Simulation summary

- 4H-ZnS: PET-OMAD-S (machine-learned potential) (remark: without LO-TO splitting) highest-frequency Γ mode without LO–TO splitting 336 cm^-1 [lab value: ZnS (F-43m): highest zone-centre phonon 277.5 cm⁻¹ (16 K, Raman scattering)]
- L10 TiGa (P4/mmm): PET-OMAD-S (machine-learned potential) (remark: without LO-TO splitting) highest-frequency Γ mode without LO–TO splitting 262 cm^-1